## bcc W
WC results
calculated energy gap: 0.0 eV
measured: band gap = 0 eV (a metal, no gap)

## Zr2Ni [I4/mcm]
DFT (r2SCAN) results
density of states N(E) averaged over approximately E_F ± 0.2 eV: 0.933 states/eV per atom
ħω_p (directional average): 3.070 eV
intraband plasma energy for polarisation parallel to the basal plane: 3.280 eV
ħω_p,c: 2.600 eV
ρ × λ (directional average): 14.47 10⁻¹⁶ Ω m²
ρλ figure of merit for basal-plane transport: 13.35 10⁻¹⁶ Ω m²

## ZrWN [P3m1, #156]
DFT-PBEsol results
K_0: 247 GPa

## W3Nb [Pm-3m]
revTPSS results
density of states N(E) averaged over approximately E_F ± 0.2 eV: 1.452 states/eV per atom
average v_F: 3.487 10⁵ m/s

## Ti2HfCN2 [I4/mmm]
vdW-DF-C09 results
density of states N(E) averaged over approximately E_F ± 0.2 eV: 0.364 states/eV per atom

## MgZn3O4 [P-43m, #215]
SevenNet-l3i5 (machine-learned potential) results
V/N: 12 Å³ per atom

## B2 TiRu [Pm-3m]
optB88-vdW results
density of states N(E) averaged over approximately E_F ± 0.2 eV: 0.282 states/eV per atom
average v_F: 6.415 10⁵ m/s

## Be2Ge [Fm-3m]
DFT-PBEsol results
V/N: 13 Å³ per atom

## NbAl3 [I4/mmm, #139], lattice parameters set to CuAl3 values
DFT-PBEsol results
remark: doubtful
density of states N(E) averaged over approximately E_F ± 0.2 eV: 0.136 states/eV per atom

## B2PN [P-4m2, #115]
DFT-PBEsol results
largest normal-mode wavenumber at the simulation cell's Brillouin-zone center: 997.0 cm^-1
excess enthalpy over a mechanical mixture of F-43m BP and F-43m BN: 529.8 meV atom⁻¹

## GaAl2N3 [I-4m2, #119]
DFT-PBEsol results
softest optical mode frequency at q = 0 (negative if unstable): 210.6 cm^-1
κ_l,avg (300 K): 117.0 W/(m·K)
in-plane (⊥ c) lattice thermal conductivity at 300 K: 138.3 W/(m·K)
average lattice thermal conductivity of the isotopically pure crystal at 300 K: 122.4 W/(m·K)

## B2 MgAu, under uniaxial strain of -2.4% in the [001] direction
DFT (r2SCAN) results
density of states N(E) averaged over approximately E_F ± 0.2 eV: 0.263 states/eV per atom
average v_F: 13.73 10⁵ m/s
ħω_p (directional average): 9.009 eV
intraband plasma energy for polarisation parallel to the basal plane: 9.031 eV
ħω_p,c: 8.964 eV
ρ × λ (directional average): 8.766 10⁻¹⁶ Ω m²

## AlBNP [P3m1, #156], under uniaxial strain of -1% in the [1-100] direction
DFT-PBEsol results
mean lateral strain ε_lat: 0.170 %

## wurtzite ZnO, -0.5% equibiaxial strain in (0001)
Tersoff (force field) results
V/N: 12 Å³ per atom
measured: unstrained ZnO (P63mc): volume = 11.90 Å³/atom (298 K, diffraction)

## SrAlSi [P-6m2, #187]
DFT-PBEsol results
ρλ figure of merit for basal-plane transport: 16.29 10⁻¹⁶ Ω m²
c-axis resistivity–mean free path product: 24.84 10⁻¹⁶ Ω m²

## Al2PAs [P3m1, #156], +3.6% equibiaxial strain in (0001)
PET-MAD-S 1.6 (machine-learned potential) results
energy relative to the unstrained structure: 29.21 meV atom⁻¹
avg. in-plane stress (+ = tension): 5.666 GPa

## rock-salt KBr [Fm-3m]
PET-OMAD-S (machine-learned potential) results
modulus of rigidity (Hill average): 7.84 GPa
Hill-averaged Young's modulus: 20.02 GPa
elastic stiffness c11: 34.96 GPa
elastic stiffness c12: 4.85 GPa
elastic stiffness c44: 4.91 GPa
largest normal-mode wavenumber at the simulation cell's Brillouin-zone center: 116.9 cm^-1
measured: shear modulus = 7.2 GPa (rocksalt), Young's modulus = 27 GPa, C11 = 34.5 GPa (NaCl type, single crystal, 298 K), C12 = 5.6 GPa (single crystal, extrapolated to 0 K), C44 = 5 GPa (NaCl type, single crystal)

## HfWN [P3m1, #156]
SevenNet-0 (machine-learned potential) results
enthalpy of formation: -0.8 eV atom⁻¹

## HfSiC2 [R3m, #160], under uniaxial strain of +1% in the [0001] direction
optB88-vdW results
energy relative to the unstrained structure: 1.318 meV atom⁻¹
applied uniaxial stress (σ > 0 for tension): 3.227 GPa

## Ag2CuIn [I-4m2]
DFT-PBEsol results
enthalpy of formation: 0.0 eV atom⁻¹

## fluorite-type SrCl2 [Fm-3m, #225], at a pressure of 1 GPa
PET-OMAD-S (machine-learned potential) results
speed of sound (longitudinal, polycrystalline): 4.379 km/s
isotropic aggregate V_S: 2.197 km/s
Debye temperature Θ_D from the average sound velocity: 245.2 K
measured: SrCl2 (Fm-3m) at ambient pressure: transverse speed of sound = 2.25 km/s (195 K, orientational average); SrCl2 (fluorite, Fm-3m) at ambient pressure: longitudinal speed of sound = 4.122 km/s, Debye temperature = 235.7 K (single crystal, 300 K, from elastic constants, isotropic Hill average from single-crystal elastic constants, ultrasonic pulse)

## MgZnSSe [P3m1, #156], -1% equibiaxial strain in (0001)
PET-OMat-S (machine-learned potential) results
energy relative to the unstrained structure: 1.462 meV atom⁻¹
avg. in-plane stress (+ = tension): -1.021 GPa

## WSi2C3 [P3m1, #156]
r2SCAN+SOC results
V/N: 11 Å³ per atom

## calcite-type NaNO3, at a pressure of 5 GPa
DFT-PBEsol results
softest optical mode frequency at q = 0 (negative if unstable): 26.94 cm^-1